Simulation summary

crystal	space group	case	method	remark	result	expt.
In23RuAs7Te24Se	Cm	-	r2SCAN+rVV10	the magnetic order is undecided	largest site-resolved magnetic moment 1.20 Bohr magnetons; net magnetization 0.00 T; energetic preference for ferromagnetism over the lowest-lying alternative ordering -4 meV per magnetic atom	-
WB(210)	Pnma	-	r²SCAN	-	E_surf 2.2 J/m^2	-
LiAlTe2(110)	I-42d	-	r2SCAN+rVV10	-	VBM depth below vacuum 6.0 eV	-
Mg3Cu2	C2/m	-	DFT-LDA	-	atomic volume 16 Å³ per atom	-
BaSr2Mg2Cu2P4(0001)	P-3m1	-	r²SCAN	-	E_surf 0.8 J/m^2	-
Ir3Si	I4/mcm	-	BEEF-vdW	-	enthalpy of formation -0.4 eV/atom	formation enthalpy -36.7 kcal/mol (298 K)
TaVO5	Pnma	-	r2SCAN+U	-	mass density 4.50 g/cc; signed distance to the hull of all other phases (positive above) -36 meV/atom	-
MgBeSiB5	Cmce	-	r²SCAN	-	enthalpy of formation -0.1 eV/atom	-
Zr3Al	Pm-3n	(211) surface	r²SCAN	-	E_surf 1.7 J/m^2	-
Cu2Se	P-1	-	r²SCAN	-	atomic volume 17 Å³ per atom	Cu2Se (F-43m): volume 16.60 Å³/atom (diffraction)
Sr2ZrSiO6	Fm-3m	-	r²SCAN	-	B_0 198 GPa	-
SO2	Aea2	ion: H, by: interstitial, charge: 1, directions: 3	a learned potential (on structures that it relaxed and DFT didn't)	-	migration barrier for interstitial H⁺ in all three directions, by a learned potential 0.45 eV	-
Hf4CuAu3	Pmm2	-	GGA-PBEsol	-	mass density 15.69 g/cc; signed distance to the hull of all other phases (positive above) 105 meV/atom; DOS at the Fermi level 0.89 per eV per atom	-
Ni3ZnGa2	P6/mmm	-	r²SCAN	-	calculated E_g 0.0 eV	-
epsilon-NiIn(30-31)	-	spin polarization neglected	r²SCAN	-	E_surf 1.4 J/m^2	-
Tl2Ti2O5	C2/m	-	HSE	-	calculated lowest direct bandgap 3.35 eV; calculated band gap with SOC 3.19 eV	-
ZnBeO2	I-42d	-	r²SCAN	-	mass density 4.92 g/cc; signed distance to the hull of all other phases (positive above) 43 meV/atom	-
Pt2GeSi	Pmc21	-	r²SCAN	-	enthalpy of formation -0.6 eV/atom	-
Mg4TiNbRh4	Cmmm	-	r²SCAN	-	shear modulus G 57 GPa; Young's modulus E 143 GPa	-
LiHgGaS3	Cc	(110) surface	r²SCAN	-	E_surf 0.4 J/m^2	-
BaNi5Ga3	P4/mmm	-	r²SCAN	-	mass density 7.46 g/cc; signed distance to the hull of all other phases (positive above) 61 meV/atom; E_coh 4.05 eV/atom; DOS at the Fermi level 0.70 per eV per atom	-
TbCoGe2	Cmcm	-	r²SCAN	-	atomic volume 18 Å³ per atom	-
YPd6Sn	Fm-3m	(110) surface	r²SCAN	-	work function 4.1 eV	-
YZrAs(001)	P4/nmm	-	r²SCAN	-	E_surf 1.1 J/m^2	-